## AgMoFr2I6 (space group Fm-3m)
r²SCAN results
V/N: 40.7 Å³/atom

## AuRhCa2N (space group P4/mmm)
r2SCAN+D3(BJ)-ATM results
V/N: 18.7 Å³/atom

## Heusler TiPd2Sn (space group Fm-3m)
TPSS results
V/N: 16.5 Å³/atom

## zinc-blende BeSe (space group F-43m), +1.6% biaxial strain in the (110) plane
GFN1-xTB (tight binding) results
V/N: 17.5 Å³/atom

## TaZrMg (space group Cmme)
PET-OMAD-S (machine-learned potential) results
V/N: 20.3 Å³/atom

## HgCd3S3Se (space group R3m)
LDA results
V/N: 24.9 Å³/atom

## rhombohedral TiBaO3 (space group R3m)
GGA-PBEsol results
V/N: 12.7 Å³/atom
experiment: volume = 12.84 Å³/atom (diffraction)

## Sn2Pb3SeTe4 (space group R-3m)
LDA results
V/N: 30.4 Å³/atom

## NbLi3S3Te (space group R3m)
LDA results
V/N: 26.9 Å³/atom

## PbSrS2 (space group P4/mmm)
GGA-PBEsol results
V/N: 26.1 Å³/atom

## SnCuPdAg (space group I-4m2)
r2SCAN+SOC results
V/N: 16.2 Å³/atom

## CuNiCo (space group P4mm)
r²SCAN results
V/N: 10.9 Å³/atom

## Ag2SbAlSe4 (space group I-4)
PET-OMat-S (machine-learned potential) results
V/N: 28.4 Å³/atom

## ZnTe (space group P6422)
r²SCAN results
V/N: 25.9 Å³/atom
experiment: ZnTe (F-43m): volume = 28.08 Å³/atom (diffraction)

## Ga2AlPd3O6 (space group C2/m)
r²SCAN results
V/N: 11.0 Å³/atom

## zinc-blende CdTe (space group F-43m), at 4 GPa
LDA results
V/N: 30.3 Å³/atom
experiment: CdTe (F-43m) at ambient pressure: volume = 34.01 Å³/atom (diffraction)

## Sn3AgBa (space group I4mm)
GGA-PBEsol results
V/N: 28.0 Å³/atom

## VTi3Zr2O2 (space group Imm2), -3.6% uniaxial strain along [010]
HSE results
V/N: 13.9 Å³/atom

## AgLaO (space group P4/nmm)
GGA-PBEsol results
V/N: 20.6 Å³/atom

## AgSrO2 (space group C2/m)
GGA-PBEsol results
V/N: 15.1 Å³/atom

## MnAuCaSi2 (space group I-4m2)
HSE results
V/N: 18.7 Å³/atom

## Y6InBiO2 (space group Fm-3m)
LDA results
V/N: 20.5 Å³/atom

## Pt3VY2 (space group R-3m)
GGA-PBEsol results
V/N: 18.0 Å³/atom

## In2AlMg (space group I-4m2)
r²SCAN results
V/N: 22.0 Å³/atom